CaPbCrNbO6 (space group F-43m), fixed SrPbCrNbO6 cell / PBE+U / largest atomic spin magnetic moment: 2.622 μ_B
Eu2MnZn4 (space group P4/nmm) / PBE+U / largest atomic spin magnetic moment: 6.760 μ_B
Cr2Te3 (space group R-3) / DFT-HSE06 / largest atomic spin magnetic moment: 3.152 μ_B; vs measured: Cr2Te3 (P-31c): ordered moment 2.78 μB (for Cr, the largest of three Cr sites, by neutron scattering, on a single crystal)
Ca2FeTl2O6 (space group Cmce) / DFT-r2SCAN / largest atomic spin magnetic moment: 3.900 μ_B
MnSe (space group Cmcm) / DFT-PBEsol / largest atomic spin magnetic moment: 3.931 μ_B
Na3Tl3CoO4 (space group P63mc) / PBE+U / largest atomic spin magnetic moment: 2.590 μ_B
KFe2F6 (space group C2/c) / PBE+U / largest atomic spin magnetic moment: 4.410 μ_B
BaMnPBi (space group I4/mmm) / PBE+U / largest atomic spin magnetic moment: 4.295 μ_B
La3CoPbO8 (space group Cmcm) / DFT-r2SCAN / largest atomic spin magnetic moment: 2.960 μ_B
ilmenite-type MnSnO3 (space group R-3), +0.75% strain applied along the [1-100] axis / DFT-PBEsol / largest atomic spin magnetic moment: 4.305 μ_B / energy relative to the unstrained structure: 0.309 meV atom⁻¹ / longitudinal stress in uniaxial tension (+) or compression (−): 1.246 GPa
MnSeO4 (space group Cmcm) / r2SCAN+rVV10 / largest atomic spin magnetic moment: 4.524 μ_B; vs measured: ordered moment 4.76 μB (α, NiSO4 type, for Mn, 5 K, neutron diffraction)
NiO (space group R-3m) / DFT (LDA) / largest atomic spin magnetic moment: 1.162 μ_B; vs measured: ordered moment 2 μB (rhombohedral, for Ni, neutron diffraction)
MnS (space group R-3m) / PBE0 / largest atomic spin magnetic moment: 4.386 μ_B; vs measured: MnS (α, Fm-3m): ordered moment 5 μB (for Mn, 4.2 K)
La2Co2Al (space group P4/mbm) / DFT-PBE / largest atomic spin magnetic moment: 0.180 μ_B
Eu2Bi2O5 (space group P21/c) / PBE+U / largest atomic spin magnetic moment: 6.720 μ_B
La2MnGa3 (space group P63/mmc) / DFT-PBE / largest atomic spin magnetic moment: 3.300 μ_B